Formula	Space group	experiment	Functional	Result
HfO2	P42/nmc	HfO2 (phase not stated): band gap 5.6 eV	HSE06	theoretical band gap 6.3 eV
Cs2NaWBr6	Fm-3m	-	r2SCAN+U	largest atomic moment 2.10 μB; magnetisation 0.00 T; lead of parallel spins over the best other order -3 meV per magnetic atom
RbScBr3	P63/mmc	-	r2SCAN	net magnetic moment 0.0 μB/atom
Hf2Os2Ir4B	Imm2	-	r2SCAN	density 19.35 g/cm³; energy above competing phases 25 meV/atom; cohesive energy 7.80 eV/atom; states at Fermi level 0.33 per eV per atom
KScP2O7	P312	KScP2O7 (P21/c): volume 14.15 Å³/atom (293 K, diffraction)	r2SCAN	volume 13 Å³/atom
MnU2O2Te2	P-4m2	-	r2SCAN+rVV10	formation energy -2.1 eV/atom
KNa3Co2O6	P1	-	r2SCAN	net magnetic moment 0.0 μB/atom
CrS	I4/m	CrS (phase not stated): density 3.97 g/cm³ (powder)	HSE06+D3	theoretical least direct gap 1.32 eV; density 3.80 g/cm³